Simulation summary

| Crystal | Symmetry | System | Method | Result | experiment |
|---|---|---|---|---|---|
| MnP-type MoAs | - | - | r2SCAN | first-step mass gain due to S uptake 12.5 % | - |
| Ba2La2Cu2Ti2O11 | P4/mmm | - | r²SCAN+U | modulus of rigidity (G) 83 GPa; Young's modulus E 209 GPa | - |
| Sc2SnSb | R-3m | - | r2SCAN | electronic DOS at the Fermi energy normalised by its emptier-side mean 1; avg. density of states g(E) (emptier side) 0.45 per eV per atom | - |
| BaTa6O16 | Amm2 | - | the RPA on the volume (on r²SCAN's orbitals) | equilibrium volume V_0 within the random phase approximation (RPA) 13.04 Å3/atom | - |
| beta-BiI | C2/m | (100) surface | r²SCAN+rVV10 | VBM depth below vacuum 5.49 eV | - |
| PbSiO4 | I-4 | - | AFQMC on cohesion (with the RPA's size correction) | E_coh (AFQMC) 5.006 eV atom⁻¹; ratio of the correlation contribution to the total cohesive energy 42 % | - |
| SrCaCl2F2 | P4/nmm | - | diffusion Monte Carlo on cohesion (with LDA's fixed nodes) | cohesive energy E_coh from diffusion quantum Monte Carlo 4.86 eV atom⁻¹ | - |
| NiPt4 | I4/m | (100) surface | r2SCAN | work function 5.17 eV | - |
| Rb2S | Pnma | - | r2SCAN | volume per atom 35.2 Å3/atom | Rb2S (Fm-3m): volume 37.31 Å³/atom (diffraction) |
| SrNb2O6 | C2/c | - | r2SCAN | K_0 112 GPa | - |
| Nb8Mn | C2/m | - | r2SCAN | maximum local magnetic moment 3.23 μB; net magnetization 0.00 T; absolute value of the spin polarization at E_F 0.00 %; E(lowest non-FM order) − E(FM) -39.8 meV per magnetic atom | - |
| P4O7Se | P-1 | - | r²SCAN+D4 | density 2.75 g cm⁻³; formation energy ΔE_cp relative to the most competing phases 100 meV per atom | - |
| BaMg3TiN4 | P-1 | - | HSE06 | calculated smallest direct gap 2.82 eV | - |
| Ag2Ga2Te3S | C2 | - | r2SCAN | volume per atom 28.1 Å3/atom | - |
| ScSn2 | I41/amd | - | r2SCAN | modulus of rigidity (G) 39 GPa; Young's modulus E 98 GPa | - |
| LiNbO3-type MgSnO3 | - | - | r2SCAN | volume per atom 11.1 Å3/atom | - |